First-principles data

Compound & Space group & System & Theory & Remark & Result & experiment \\
\hline
MgNbRh2 & P4/mmm & - & PET-OMat-S (machine-learned potential) & without LO-TO splitting & highest zone-center phonon frequency 294 cm⁻¹ & - \\
PbSn4O9 & C2 & - & HSE06 & - & mean distance from the Sn site to its first shell of neighbours 2.001 Å & - \\
tetragonal BaMg$_2$Au$_2$ & I4/mmm & - & GGA-PBEsol & - & density of states within about 0.2 eV of the Fermi level 0.486 states/eV per atom; shear modulus (Hill average) 17.43 GPa; Young's modulus (Hill average) 47.03 GPa; elastic constant C11 67.45 GPa; elastic constant C12 40.48 GPa; elastic constant C13 44.86 GPa & - \\
orthorhombic CoPtNi & Imm2 & - & PET-OMat-S (machine-learned potential) & - & volume 12.6 Å³ per atom & - \\
trigonal YScPd$_2$Ga$_2$ & P$\bar{3}$m1 & - & PET-OMAD-S (machine-learned potential) & - & elastic constant C44 26.04 GPa; Poisson's ratio (Hill average) 0.345; longitudinal speed of sound in a polycrystal 4.392 km/s; transverse speed of sound in a polycrystal 2.134 km/s; elastic Debye temperature 271.7 K & - \\
monoclinic Cu$_2$HgSnS$_2$TeSe & Cm & - & MACE-MPA-0 (machine-learned potential) & - & volume 25.0 Å³ per atom & - \\
rhombohedral Ga$_2$TeSe & R$\bar{3}$m & - & HSE06 & - & elastic constant C13 42.98 GPa; elastic constant C33 86.49 GPa; elastic constant C44 13.64 GPa; Poisson's ratio (Hill average) 0.359; longitudinal speed of sound in a polycrystal 3.622 km/s; transverse speed of sound in a polycrystal 1.699 km/s & - \\
tetragonal YAuNiGe$_2$ & I$\bar{4}$m2 & - & WC & - & density of states within about 0.2 eV of the Fermi level 0.420 states/eV per atom & - \\
φ-AgIn$_2$ & - & biaxially strained by -3% in the (001) plane & LDA & - & density of states within about 0.2 eV of the Fermi level 0.387 states/eV per atom & - \\
monoclinic MgCdTeS & Pm & [001], [010] shear strain component = +1.8% & PET-MAD-S 1.6 (machine-learned potential) & - & energy relative to the unstrained cell 0.263 meV/atom; shear stress 0.176 GPa & - \\
cubic TiNbMn$_4$ & F$\bar{4}$3m & - & LDA & doubtful & volume 12.1 Å³ per atom & - \\
CdZn4O5 & C2/m & - & MACE-MPA-0 (machine-learned potential) & without LO-TO splitting & highest zone-center phonon frequency 478 cm⁻¹ & - \\
C54-titanium disilicide & - & +1.6% (100) biaxial strain, out-of-plane dimension fixed & optB88-vdW & - & density of states within about 0.2 eV of the Fermi level 0.391 states/eV per atom & - \\
BaCaCuAl & R3m & - & GGA-PBEsol & - & bulk modulus 19 GPa & - \\
orthorhombic K$_2$Li$_4$PSb & Pmm2 & - & GGA-PBEsol & - & bulk modulus 21 GPa & - \\
orthorhombic Sr$_2$HfS$_4$ & Pbam & uniaxially strained by -1% along [010] & GGA-PBEsol & - & energy relative to the unstrained cell 0.380 meV/atom; uniaxial stress, positive in tension -0.511 GPa & - \\
wolframite-type nickel(II) tungstate & - & biaxially strained by +2% in the (001) plane & PBEsol0 & not the ground state & net magnetic moment 0.33 μB per atom & - \\
tetragonal Ta$_4$CN & I$\bar{4}$m2 & - & MS0 & - & density of states within about 0.2 eV of the Fermi level 0.721 states/eV per atom & - \\
tetragonal InGa$_2$ & I4$_1$/amd & - & PBEsol+D3(BJ) & - & theoretical band gap 0.00 eV & - \\
tetragonal Ga$_5$PAs$_4$ & I$\bar{4}$m2 & - & PET-OMAD-S (machine-learned potential) & - & volume 22.2 Å³ per atom & - \\
tetragonal RbIr$_2$As$_2$ & I4/mmm & - & HSE06 & - & volume 22.8 Å³ per atom & - \\
TiSiO4 & P2/c & - & r²SCAN & doubtful & hole mass (harmonic mean over directions) 1.662 m_e & - \\
monoclinic Ba$_6$Bi$_3$IBr$_2$ & C2/m & - & GGA-PBEsol & doubtful & mean electronic relative permittivity 8.110; long-wavelength refractive index (mean over directions) 2.848 & - \\
tetragonal MnSn$_2$ (manganese distannide) & I4/mcm & - & MS2 & - & density of states within about 0.4 eV of the Fermi level 0.617 states/eV per atom; spin polarisation near the Fermi level -16.35 %; largest spin moment on one atom 2.881 μB & ordered moment = 2.33 μB (for Mn) \\
hexagonal SrCu$_2$ & P6/mmm & - & LDA & - & elastic constant C13 38.77 GPa; elastic constant C33 73.93 GPa; elastic constant C44 31.23 GPa; Poisson's ratio (Hill average) 0.298; longitudinal speed of sound in a polycrystal 4.138 km/s; transverse speed of sound in a polycrystal 2.221 km/s & - \\
trigonal CsCdYF$_6$ & P312 & - & HSE06 & - & formation energy -3.32 eV per atom & - \\
hexagonal MgZr$_3$ & P$\bar{6}$m2 & - & GGA-PBEsol & - & volume 22.3 Å³ per atom & - \\
tetragonal Nb$_6$MoZn & I4/mmm & - & GGA-PBEsol & - & lowest optical phonon at the zone centre (negative if imaginary) 103.5 cm⁻¹; resistivity from phonons at 300 K (in the basal plane) 44.05 μΩ cm; resistivity from phonons at 300 K (along c) 58.26 μΩ cm; electron-phonon coupling constant λ 1.076; electrons' mean free path at 300 K 2.059 nm & - \\
rhombohedral Sn$_2$STe & R$\bar{3}$m & - & r2SCAN+rVV10 & - & volume 27.7 Å³ per atom & - \\
monoclinic HgBiOSe & C2 & constrained to the HgBiOS lattice & GGA-PBEsol & - & lowest optical phonon at the zone centre (negative if imaginary) 25.36 cm⁻¹; mean electronic relative permittivity 12.80; long-wavelength refractive index (mean over directions) 3.578 & - \\
W2B & I4/mcm & - & r²SCAN & - & volume 12.3 Å³ per atom & volume = 12.26 Å³/atom (diffraction) \\
orthorhombic Mg$_3$V$_2$O$_8$ (magnesium orthovanadate) & Cmce & biaxially strained by -0.5% in the (001) plane & DD-RSH-CAM & - & theoretical band gap 6.98 eV & unstrained Mg3V2O8 (Cmce): optical gap = 3.85 eV (fundamental absorption boundary, optical absorption) \\